Calculated properties

When L10 NiFe is calculated with r2SCAN, the density of states within about 0.2 eV of the Fermi energy is 0.549 states/eV per atom, the average electron speed at the Fermi level is 5.655 10⁵ m/s, the spin polarization ratio near the Fermi energy is -52.55 % and the maximum site-projected spin moment is 2.872 Bohr magnetons. Measurements on NiFe (alloy, Fm-3m) find an ordered moment of 2.6 μB (for Fe, neutron diffuse scattering).

When In₃Ni₂ (space group No. 164) is calculated with WC, the density of states within about 0.2 eV of the Fermi energy is 0.340 states/eV per atom.